Computed values

Calculations on scandium orthoniobate [P2₁/c, monoclinic] with WC yield a computed band gap of 2.09 eV. In the lab, ScNbO4 (P2/c) shows an optical gap of 4.8 eV (from a fit with excitons, not a Tauc plot, at room temperature, by diffuse reflectance, on a powder).

Calculations on ordered Hg₀.₈Zn₀.₂Se₀.₄Te₀.₆ [R3m, rhombohedral] with GAM yield a lowest optical phonon at the zone centre (negative if imaginary) of 15.83 cm⁻¹.

With LDA, we obtain for h-boron nitride (remark: doubtful: differences from other cells or methods may come from unequal k-meshes, smearings or other settings; without LO-TO splitting) a highest zone-center phonon frequency of 1378 cm⁻¹. Experiment gives BN (P63/mmc) a highest zone-centre phonon of 1370 cm⁻¹ (hexagonal, Lorentz oscillator parameters from literature infrared data).

Calculations on MgCdSnS₃ [P3m1, trigonal] ((112̄0) in-plane biaxial strain of +1%) with HSE06 (remark: without LO-TO splitting) yield a highest zone-center phonon frequency of 298 cm⁻¹.

Calculations on Na₂CuAs [Cmcm, orthorhombic] (ε_[001] = +1%, uniaxial) with HSE06 yield a lattice constant a of 8.830 Å, a lattice constant b of 7.154 Å, a lattice constant c of 5.392 Å, a density of 3.597 g/cm³, a mean distance to the nearest neighbour of 2.674 Å and a shortest distance from As to its first shell of neighbours of 2.338 Å.

With optB88-vdW, we obtain for PtPbF6 [R-3] a volume of 15.7 Å³ per atom.

Calculations on CuAuCdGeS₃Te [P1, triclinic] (under an applied pressure of 4 GPa) with r2SCAN+D3(BJ) yield a volume of 21.2 Å³ per atom.

With PET-MAD-S 1.6 (machine-learned potential), we obtain for ordered Mg₀.₅Hg₀.₅Te₀.₅Se₀.₅ [Pmm2, orthorhombic] a volume of 31.2 Å³ per atom.